DFT results

Ni₃Ag₇ in C2/m by HSE06 hybrid DFT -> magnetic moment 0.25 μB per atom
Zn₂CoMgO₆ in R3, at 5 GPa by DFT-LDA -> magnetic moment 0.30 μB per atom
UAsSe in P4/nmm by MN12-SX -> magnetic moment 0.89 μB per atom; vs experiment: saturation moment per atom 0.43 μB (4.2 K, spontaneous moment from easy-axis magnetisation)
Ga₃Fe₄Ge in P4/mmm by DFT-LDA -> magnetic moment 0.16 μB per atom
Fe3Pd2Ni in C2/m, at 9 GPa by HSE06 hybrid DFT -> magnetic moment 1.81 μB per atom
MoCsSO₆ in P312 by AM05+SOC -> magnetic moment 0.04 μB per atom
Ni3Pd in I4/mmm, spins ferromagnetic by OFR2 -> magnetic moment 0.62 μB per atom; vs experiment: Ni0.75Pd0.25 (alloy, Fm-3m): saturation moment per atom 0.59 μB
Fe-langasite Sr₃Fe₃Si₂NbO₁₄, spins 120° order by PBEsol+U -> magnetic moment 0.00 μB per atom
CrSrF₆ in R-3m by rSCAN -> magnetic moment 0.25 μB per atom
In₅Ru₄Fe in P4/mmm, at 7.5 GPa by MS-PBEl -> magnetic moment 0.27 μB per atom
ReSnS₄ in C2/m, on the lattice of SnReSe4 by rVV10 -> magnetic moment 0.16 μB per atom
Ga₅MnFe₄ in P4/mmm by v2-sregTM -> magnetic moment 0.44 μB per atom